First-principles data

When tungstyl chloride in #26 (-2% biaxial strain in the (100) plane) is calculated with mTASK, the theoretical minimum direct band gap is 2.726 eV. In the lab, unstrained WO2Cl2 (Cc) shows a band gap of 2.8 eV (UV-vis diffuse reflectance).

When lanthanum orthotantalate in #88 is calculated with r2SCAN, the theoretical minimum direct band gap is 5.341 eV.

We ran r2SCAN0+SOC on Br4 Na1 Tl3 in #65 (+2% uniaxial strain along [010]) and found that its theoretical minimum direct band gap is 3.350 eV.

When RbK2NaCl4 in P2/m is calculated with PBEsol, the theoretical minimum direct band gap is 4.817 eV.

We ran RS-DDH on Ca1 I1 N1 Sr1 in #164 and found that its theoretical minimum direct band gap is 3.349 eV.

When Al1 Ga2 In1 P4 in #111 is calculated with TASK, the theoretical minimum direct band gap is 2.242 eV.

When CsCu2BiCl6 in R-3 (-2% uniaxial strain along [0001]) is calculated with PBEsol, the theoretical minimum direct band gap is 2.048 eV.

When KBaSb in F-43m is calculated with HSE06, the theoretical minimum direct band gap is 1.962 eV.

When Al2 I1 Na1 S3 in #8 is calculated with DD-r2SCANH, the theoretical minimum direct band gap is 4.616 eV.

We ran r2SCAN+D3(BJ) on As1 I1 Sr1 Zn1 in #166 and found that its theoretical minimum direct band gap is 0.790 eV.

We ran HSE06 on barium tellurite in #11 and found that its theoretical minimum direct band gap is 3.913 eV. In the lab, it shows a smallest direct gap of 3.8 eV (powder, diffuse reflectance).

We ran DD-RSH-CAM on Ga1 In1 S2 Se1 in #8 (+2.25% biaxial strain in the (001) plane) and found that its theoretical minimum direct band gap is 1.925 eV.

When Ag1 Cd1 Cu1 Si1 Te4 in #82 is calculated with LDA, the theoretical minimum direct band gap is 0.150 eV.

We ran HISS on Ge4 Mg2 S3 Se3 in #8 and found that its theoretical minimum direct band gap is 1.487 eV and its m_h* (harmonic average over directions) is 0.355 m0.

We ran evGW0@PBEsol on La1 O6 Pb1 Sb1 in #149 (at 5 GPa) and found that its theoretical minimum direct band gap is 4.170 eV.

We ran HSE06 on tungsten dinitride in #187 (-2.4% biaxial strain in the (10-10) plane) and found that its theoretical minimum direct band gap is 2.107 eV.

We ran HSE12s on Al1 Ga1 Se5 in #82 and found that its theoretical minimum direct band gap is 2.485 eV.

We ran LDA on Cd2 Hg1 Mg1 Se4 in #121 and found that its theoretical minimum direct band gap is 0.570 eV.

We ran r2SCAN on Mg2 Se1 Te1 in #156 (+6.75% shear strain between [0001] and [1-100]) and found that its theoretical minimum direct band gap is 2.372 eV.

When barium aluminum niobate in #225 is calculated with DD-RSH-CAM, the theoretical minimum direct band gap is 5.675 eV.

When B4 N1 P3 in #44 is calculated with evGW@r2SCAN, the theoretical minimum direct band gap is 1.456 eV.

When B1 In1 Li2 S4 in #82 is calculated with mBJ, the theoretical minimum direct band gap is 4.153 eV.

When As4 Be1 Sn2 Zn1 in #121 is calculated with ωB97X, the theoretical minimum direct band gap is 4.872 eV.

We ran PBEsol on In3Ga4P6As in R3m and found that its theoretical minimum direct band gap is 0.653 eV.